First-principles data

formula; space group; system; method; remark; result; measured
monoclinic YScTa2O8; P2, #3; +1.6% biaxial (001) strain at constant perpendicular cell length; GLLB-SC; -; calculated smallest direct gap 6.850 eV; -
hexagonal Ag4InBi; P-6m2, #187; -; SCAN; -; density of states within about 0.2 eV of the Fermi level 0.278 states/eV per atom; -
orthorhombic AgCuAs2S2; Pmn21, #31; (010) biaxial strain, ε = -3%; PBE+D3(BJ); -; density of states within about 0.4 eV of the Fermi level 0.076 states/eV per atom; -
hexagonal K3Cl2I; P-6m2, #187; external pressure of 8 GPa; HSEsol; -; calculated smallest direct gap 4.386 eV; -
rhombohedral LuAl3O6; R-3, #148; -; PBE; -; volume 9.8 Å³/atom; -
SnSi3O8; P-4m2; -; r2SCAN; -; volume 19.4 Å³/atom; -
rhombohedral BiScO3; R3m, #160; -; PBE; -; energy of formation -2.34 eV/atom; -
trigonal ordered Ge0.5SiSn0.5C; P3m1, #156; -; PBEsol; -; density of states within about 0.2 eV of the Fermi level 0.142 states/eV per atom; -
trigonal Ca3P2; P-3m1, #164; -; PET-OMat-S (machine-learned potential); -; volume 26.7 Å³/atom; -
rhombohedral BiVC2; R3m, #160; -; PBE+D3(BJ); -; calculated smallest direct gap 0.677 eV; -
monoclinic ordered GaP0.25As0.75; Cm, #8; -; rSCAN; -; calculated smallest direct gap 1.184 eV; GaP0.25As0.75 (alloy, F-43m): band gap 1.72 eV (film, photoluminescence)
rhombohedral YAlSe3; R3c, #161; -; PBE; -; "density 4.744 g/cm³; mean distance to the nearest neighbour 2.613 Å; lattice constant a 6.913 Å; lattice constant c 17.90 Å; mean distance from the Y site to its 6 nearest neighbours 2.857 Å"; -
rhombohedral Hf2CoNiSi2; R3m, #160; -; PBEsol; -; net moment 0.10 μB/atom; -
orthorhombic PtAgCuAl; Pmmm, #47; [010] axis strained uniaxially by -1%; PBEsol; -; volume 14.2 Å³/atom; -
trigonal ordered W0.5Mo0.5Se0.25Te1.75; P3m1, #156; -; r2SCAN; doubtful: it includes the strain energy of another functional's geometry; energy of formation -0.23 eV/atom; -
tetragonal CdPbO2; P4mm, #99; -; rev-vdW-DF2; -; "lattice constant a 4.263 Å; lattice constant c 3.924 Å; density 8.188 g/cm³; mean distance to the nearest neighbour 2.266 Å; shortest distance from Cd to its first shell of neighbours 2.219 Å; longest distance from Cd to its first shell of neighbours 2.219 Å"; -